Calculated properties

Experimentally, KLi2BO3 (Pnma) has a volume of 11.82 Å³/atom (diffraction). When KLi2BO3 (Pnma) is calculated with r²SCAN, the average volume per atom is 12 Å3/atom.
When Cs2Pd2Hg (R-3m) is calculated with r2SCAN+rVV10, the average volume per atom is 41 Å3/atom.
When Zr5As2Te4 (C2/m) is calculated with r²SCAN, the average volume per atom is 25 Å3/atom.
When InS (Pnnm) is measured, the volume is 23.29 Å³/atom (diffraction). We ran r²SCAN on InS (Pnnm) and found that its average volume per atom is 25 Å3/atom.
When CrB2 (P6/mmm) is measured, the volume is 7.82 Å³/atom (diffraction). When AlB2-type CrB2 (P6/mmm) (no spin) is calculated with r²SCAN, the average volume per atom is 7 Å3/atom.
We ran r²SCAN on In32B (Pm-3m) (no spin) and found that its average volume per atom is 26 Å3/atom.
We ran r²SCAN on Cu2HgSnSe3S (Cm) and found that its average volume per atom is 24 Å3/atom.
When Li4V5O10 (P1) is calculated with r2SCAN+U, the average volume per atom is 9 Å3/atom.
We ran r²SCAN on La3Mg3Ni2 (C2/m) and found that its average volume per atom is 25 Å3/atom.
When Fe2GeSi (P4/mmm) is calculated with r²SCAN, the average volume per atom is 11 Å3/atom.
We ran r²SCAN on Nb6V3Ni3C2 (Imm2) and found that its average volume per atom is 14 Å3/atom.
We ran r2SCAN+rVV10 on HgIn2Te2 (P2_1/m) and found that its average volume per atom is 30 Å3/atom.